{"formula": "Rh6Th2H", "sg": "Fm-3m", "xc": "r2SCAN", "G [GPa]": 77, "Young's modulus [GPa]": 203}
{"formula": "CoSm2C", "sg": "Immm", "xc": "r2SCAN", "ρ_calc [g/cm3]": 7.04, "formation energy with respect to competing phases [meV per atom]": -8, "density of states at the Fermi level [per eV per atom]": 0.56}
{"formula": "Zr2Hf3N4", "sg": "C2/m", "case": "single praseodymium impurity atom", "xc": "r2SCAN", "praseodymium heat of solution [eV]": 1.49, "enthalpy of solution of Pr at saturation [eV]": 1.49, "ΔV_rel(Pr) [Å3]": 8.4}
{"formula": "LuSr23Ba8O32", "sg": "P4/mmm", "xc": "r2SCAN", "B0 [GPa]": 89}
{"formula": "MgCa2O3", "sg": "P-3m1", "case": "Mg-on-Ca antisite defect", "xc": "r2SCAN, against HSE06's band edges", "donor ionization energy ΔED from the conduction band edge [eV]": 5.16, "deepest defect transition level, from the nearer of the VBM and CBM [eV]": 0.57}
{"formula": "MgLiRbO2", "sg": "C2/m", "case": "non-spin-polarized", "xc": "r2SCAN", "computed lowest direct bandgap [eV]": 3.58}
{"formula": "Cd3SbO7B", "sg": "Pna21", "xc": "r2SCAN", "formation energy from the elements [eV per atom]": -1.6}
{"formula": "VTaB3", "sg": "Cmcm", "case": "single thallium impurity atom", "xc": "r2SCAN", "solution energy of Tl on the V site [eV]": 5.52, "heat of solution of thallium on the vanadium sublattice at the solubility limit [eV]": 5.52, "relaxation volume of Tl on the V site [Å3]": 9.2}
{"formula": "SrAu2O4", "sg": "I41/a", "xc": "r2SCAN+rVV10", "volume [Å³/atom]": 14, "measured": "volume 13.88 Å³/atom (diffraction)"}
{"formula": "V2SrO5", "sg": "Pmmn", "xc": "HSE06", "computed lowest direct bandgap [eV]": 3.33, "computed electronic band gap Eg with SOC included [eV]": 3.27}
{"formula": "Zn2AgBO4", "sg": "Pmn21", "xc": "HSE06", "computed lowest direct bandgap [eV]": 3.09, "ρ_calc [g/cm3]": 6.15}
{"formula": "Zn2GeO4", "sg": "P4122", "xc": "r2SCAN", "G [GPa]": 78, "Young's modulus [GPa]": 205}